formula & space group & system & experimental value & functional & remark & result \\
\hline
cubic titanium disulphide (TiS2) & Fm-3m, No. 225 & - & - & DFT (PBE) & doubtful & near-Fermi-level density of states (DOS, window half-width ≈ 0.2 eV) 0.927 states/eV per atom \\
orthorhombic VWSe4 & Cmmm, No. 65 & fixed NbWSe4 cell & - & DFT (PBEsol) & - & near-Fermi-level density of states (DOS, window half-width ≈ 0.2 eV) 0.854 states/eV per atom; spin polarisation near the Fermi level 14.20 %; highest spin moment of any atom 0.628 Bohr magnetons \\
cubic Sc3BBi & Pm-3m, No. 221 & - & - & DFT (PBEsol) & - & near-Fermi-level density of states (DOS, window half-width ≈ 0.2 eV) 0.530 states/eV per atom \\
tetragonal PtPd2 & I4/mmm, No. 139 & - & - & r2SCAN meta-GGA & - & near-Fermi-level density of states (DOS, window half-width ≈ 0.2 eV) 1.882 states/eV per atom; mean Fermi velocity ⟨vF⟩ 3.015 10⁵ m/s \\
orthorhombic Ga3AlN2As2 & Cmm2, No. 35 & ε_biax = +2% in the (001) plane, all other strains zero & - & PBE+D3 & - & near-Fermi-level density of states (DOS, window half-width ≈ 0.2 eV) 0.123 states/eV per atom; energy relative to the unstrained structure 8.214 meV/atom; average in-plane stress (tensile positive) 4.080 GPa \\
tetragonal Hf4CN2 & I-4m2, No. 119 & -2.4% isotropic strain within the (100) plane & - & DFT (PBEsol) & - & near-Fermi-level density of states (DOS, window half-width ≈ 0.2 eV) 0.488 states/eV per atom; average in-plane stress (tensile positive) -11.95 GPa \\
B1 germanium carbide & - & - & - & r2SCAN+rVV10 & - & near-Fermi-level density of states (DOS, window half-width ≈ 0.2 eV) 0.383 states/eV per atom; mean Fermi velocity ⟨vF⟩ 7.117 10⁵ m/s; structural energy difference relative to the P63/mmc form 394.8 meV/atom \\
MoReS4 & P-6m2 & on the lattice of MoReSe4 & - & DFT-LDA & - & near-Fermi-level density of states (DOS, window half-width ≈ 0.2 eV) 0.499 states/eV per atom \\
monoclinic ScBi2FeO6 & C2/m, No. 12 & fixed RuBi2FeO6 cell & - & DFT (PBEsol) & doubtful & near-Fermi-level density of states (DOS, window half-width ≈ 0.2 eV) 0.356 states/eV per atom \\
hexagonal In3Al & P-6m2, No. 187 & - & - & DFT (PBE) & - & near-Fermi-level density of states (DOS, window half-width ≈ 0.2 eV) 0.468 states/eV per atom \\
cubic niobium monophosphide (NbP) & F-43m, No. 216 & - & - & r2SCAN meta-GGA & - & near-Fermi-level density of states (DOS, window half-width ≈ 0.2 eV) 0.993 states/eV per atom; mean Fermi velocity ⟨vF⟩ 3.254 10⁵ m/s \\
rhombohedral Ga2PSb & R3m, No. 160 & - & - & RPBE & - & near-Fermi-level density of states (DOS, window half-width ≈ 0.2 eV) 0.039 states/eV per atom \\
trigonal FeCoNi & P3m1, No. 156 & under uniaxial strain of +3% in the [0001] direction & - & r2SCAN meta-GGA & - & near-Fermi-level density of states (DOS, window half-width ≈ 0.2 eV) 0.922 states/eV per atom; mean Fermi velocity ⟨vF⟩ 3.328 10⁵ m/s; spin polarisation near the Fermi level -71.06 %; highest spin moment of any atom 2.780 Bohr magnetons \\
InAlPSb & R3m & - & - & DFT-LDA & - & near-Fermi-level density of states (DOS, window half-width ≈ 0.2 eV) 0.077 states/eV per atom \\
L12 LaPb3 & Pm-3m, No. 221 & - & - & rev-vdW-DF2 & - & near-Fermi-level density of states (DOS, window half-width ≈ 0.2 eV) 0.592 states/eV per atom \\
GeSi2C2Sn & Imm2 & -0.75% biaxial strain in the (010) plane & - & PBE+SOC & - & near-Fermi-level density of states (DOS, window half-width ≈ 0.2 eV) 0.250 states/eV per atom \\
tetragonal NiCu2Zn & P4/mmm, No. 123 & under uniaxial strain of -0.8% in the [110] direction & - & optB88-vdW & - & near-Fermi-level density of states (DOS, window half-width ≈ 0.2 eV) 0.283 states/eV per atom; mean Fermi velocity ⟨vF⟩ 6.291 10⁵ m/s \\
NbMoRu6 & P4/mmm & +3% biaxial strain in the (001) plane & - & LAK & - & near-Fermi-level density of states (DOS, window half-width ≈ 0.2 eV) 1.004 states/eV per atom \\
cubic AgCu2Sb & F-43m, No. 216 & - & - & DFT (PBEsol) & - & near-Fermi-level density of states (DOS, window half-width ≈ 0.2 eV) 0.336 states/eV per atom; mean Fermi velocity ⟨vF⟩ 6.284 10⁵ m/s \\
TaWMoNi & F-43m & - & - & DFT-LDA & - & near-Fermi-level density of states (DOS, window half-width ≈ 0.2 eV) 1.145 states/eV per atom; mean Fermi velocity ⟨vF⟩ 2.751 10⁵ m/s \\
rhombohedral NaCu4Sb2 & R-3m, No. 166 & - & - & DFT (PBE) & - & near-Fermi-level density of states (DOS, window half-width ≈ 0.2 eV) 0.260 states/eV per atom \\
cubic Pt3Ag & Pm-3m, No. 221 & - & - & BLYP & doubtful & near-Fermi-level density of states (DOS, window half-width ≈ 0.2 eV) 1.031 states/eV per atom \\
PdNiGeSi & Pmn21 & -3% biaxial strain in the (001) plane & - & rev-vdW-DF2 & - & near-Fermi-level density of states (DOS, window half-width ≈ 0.2 eV) 0.306 states/eV per atom \\
ScTi6Ta & P-6m2 & - & - & DFT-LDA & - & near-Fermi-level density of states (DOS, window half-width ≈ 0.2 eV) 1.097 states/eV per atom \\
tetragonal AuCuBi & P4/nmm, No. 129 & - & - & WC & - & near-Fermi-level density of states (DOS, window half-width ≈ 0.2 eV) 0.366 states/eV per atom \\
Pb2SnHgTe4 & P4/mmm & - & - & DFT (PBEsol) & - & near-Fermi-level density of states (DOS, window half-width ≈ 0.2 eV) 0.284 states/eV per atom; Hill shear modulus 18.56 GPa; Young's modulus (Voigt–Reuss–Hill average) 49.09 GPa; stiffness matrix element C11 75.77 GPa; stiffness matrix element C12 48.60 GPa; stiffness matrix element C13 18.98 GPa \\
TiTaO4 & I-4m2 & +2% uniaxial strain along [100] & - & DFT (PBE) & - & near-Fermi-level density of states (DOS, window half-width ≈ 0.2 eV) 0.587 states/eV per atom; spin polarisation near the Fermi level 84.47 %; highest spin moment of any atom 0.635 Bohr magnetons; energy relative to the unstrained structure 0.604 meV/atom; σ_uniaxial (tensile > 0) 1.995 GPa \\
tetragonal NiHg & P4/mmm, No. 123 & fixed PdHg cell & - & DFT (PBE) & - & near-Fermi-level density of states (DOS, window half-width ≈ 0.2 eV) 0.573 states/eV per atom; mean Fermi velocity ⟨vF⟩ 4.942 10⁵ m/s; highest spin moment of any atom 0.000 Bohr magnetons \\
orthorhombic Si4C3Ge & Amm2, No. 38 & - & - & PBE+D3(BJ) & - & near-Fermi-level density of states (DOS, window half-width ≈ 0.2 eV) 0.097 states/eV per atom \\
B2 MgAg & - & - & C11 83.8 GPa (single crystal, 300 K, ultrasonic pulse-echo), C12 56.35 GPa (beta', single crystal, 300 K) & DFT (PBEsol) & - & near-Fermi-level density of states (DOS, window half-width ≈ 0.2 eV) 0.285 states/eV per atom; mean Fermi velocity ⟨vF⟩ 12.87 10⁵ m/s; Hill shear modulus 30.94 GPa; Young's modulus (Voigt–Reuss–Hill average) 81.32 GPa; stiffness matrix element C11 89.52 GPa; stiffness matrix element C12 64.66 GPa \\
monoclinic AuInSn3 & Cc, No. 9 & -0.5% isotropic strain within the (100) plane & - & r2SCAN meta-GGA & - & near-Fermi-level density of states (DOS, window half-width ≈ 0.2 eV) 0.391 states/eV per atom \\
TaN & P-62m & +1.6% uniaxial strain along [0001] & - & LAK & - & near-Fermi-level density of states (DOS, window half-width ≈ 0.2 eV) 0.075 states/eV per atom \\